compound; space group; system; functional; formation energy [eV/atom]; lab value
Bi4B18SeS17; P-3m1; -; r²SCAN+rVV10; -0.40; -
SrCoMnN2; Cmcm; -; DFT (r2SCAN); -0.56; -
cubic BP; -; -; r²SCANh; -0.50; formation enthalpy -115.5 kJ/mol (298 K, fluorine combustion calorimetry)
K4CdSbP; R3m; -; DFT (r2SCAN); -0.51; -
Mg3TiO5; C2/m; -; DFT (r2SCAN); -3.06; -
CuAuGeSe3; I222; -; r²SCAN+rVV10; -0.17; -
Hf6Zr2C; P-3m1; -; DFT (r2SCAN); -0.24; -
Be3Bi2P4; P1; -; r²SCAN+rVV10; -0.22; -
ZrSnGe2; C2/m; -; DFT (r2SCAN); -0.40; -
BiSb2Se5; C2/m; NSP calculation; r²SCAN+rVV10; -0.29; -
BaAlO2(O2); P1; -; DFT (r2SCAN); -2.42; -
HfCoP; Pnma; -; DFT (r2SCAN); -1.10; -
Si4C2ON2; Pnma; -; DFT (r2SCAN); -1.05; -
Ni2In-type FeNiGe; -; -; DFT (r2SCAN); -0.13; -
Hf2TaC2N; P-3m1; -; DFT (r2SCAN); -1.27; -
CaFeIn3O4; C2/m; -; DFT (r2SCAN); -1.68; -